Calculated properties

When LiCoF4 (P21/c) is measured, the volume is 10.65 Å³/atom (diffraction). Within GGA-PBE, LiCoF4 (P2_1/c, No. 14) is found to have a V/N of 11.2 Å^3/atom.

Ca2Cd2AlAs (P-6, No. 174) (biaxial ε_∥ = -1%, (0001) plane) was studied in GGA-PBEsol, where its V/N equals 22.8 Å^3/atom.

When NaBr (Fm-3m) is measured, the volume is 26.65 Å³/atom (305 K, diffraction). Within GGA-PBEsol, rock-salt NaBr (Fm-3m) is found to have a V/N of 26.1 Å^3/atom.

In2Ga2P3Sb (Amm2) (-0.8% uniaxial strain along [100]) was studied in r2SCAN meta-GGA, where its V/N equals 24.9 Å^3/atom.

In experiments on Ag (Fm-3m), the volume is 17.06 Å³/atom (diffraction). body-centered cubic silver was studied in GFN1-xTB (tight binding), where its V/N equals 19.1 Å^3/atom.

In the lab, unstrained ZrRuSi (P-62m) shows a volume of 15.78 Å³/atom (diffraction). ZrRuSi (P-62m) (+3% biaxial strain in the (11-20) plane) was studied in GGA-PBEsol, where its V/N equals 16.2 Å^3/atom.

Mg2CdZn2O5 (R3m, No. 160) (uniaxially strained by +1% along [11-20]) was studied in SevenNet-0+D3(BJ) (machine-learned potential), where its V/N equals 12.9 Å^3/atom.

Within GGA-PBEsol, AlMoN2 (R-3m, No. 166) is found to have a V/N of 9.0 Å^3/atom.

Sn5Ge4Si (Cm, No. 8) was studied in r2SCAN meta-GGA, where its V/N equals 28.3 Å^3/atom.

Ag5CuGaSn (Pmm2, No. 25) (uniaxially strained by -0.75% along [100]) was studied in revPBE+D3(BJ), where its V/N equals 16.5 Å^3/atom.

Mn5CoSb9 (P4/n) was studied in GGA-PBE, where its V/N equals 20.7 Å^3/atom.

Li2AuAlN2 (Pmn2_1, No. 31) was studied in revPBE, where its V/N equals 12.4 Å^3/atom.

In experiments on Ba2LaNbO6 (C2/m), the volume is 15.61 Å³/atom (300 K, diffraction). Ba2LaNbO6 (C2/m, No. 12) was studied in GGA-PBE, where its V/N equals 16.5 Å^3/atom.

Experiment gives AgInO2 (R-3m) a volume of 14.63 Å³/atom (diffraction). Within r2SCAN meta-GGA, 3R-silver indium oxide is found to have a V/N of 14.8 Å^3/atom.

Within PET-OMat-S (machine-learned potential), Al3GaP4 (I422, No. 97) (pressurized to 3 GPa) is found to have a V/N of 15.9 Å^3/atom.

SiGe (I-4m2, No. 119) was studied in GGA-PBEsol, where its V/N equals 16.6 Å^3/atom.

In experiments on unstrained MgAg (Pm-3m), the volume is 18.16 Å³/atom (diffraction). Within SevenNet-l3i5 (machine-learned potential), MgAg (R-3m, No. 166) (biaxial ε_∥ = -4.5%, (0001) plane) is found to have a V/N of 18.1 Å^3/atom.

Within DFT-LDA, Ga3AlAs4 (P3m1, No. 156) (pressurized to 2 GPa) is found to have a V/N of 21.6 Å^3/atom.

Pd4GeSi (P-6m2, No. 187) was studied in GGA-PBE, where its V/N equals 14.9 Å^3/atom.

InGa3AlP5 (R3m, No. 160) was studied in GGA-PBEsol, where its V/N equals 21.2 Å^3/atom.

Within EAM (force field), Fe6PtPd (P4/mmm, No. 123) is found to have a V/N of 12.3 Å^3/atom.

Within PET-OMat-S (machine-learned potential), zinc oxide (P6_3mc, No. 186) is found to have a V/N of 12.4 Å^3/atom.

SrSbP (P4/nmm, No. 129) (biaxial ε_∥ = +0.8%, (001) plane) was studied in LAK, where its V/N equals 30.5 Å^3/atom.

Within r2SCAN meta-GGA, CdZn2Se3 (P3m1, No. 156) is found to have a V/N of 24.7 Å^3/atom.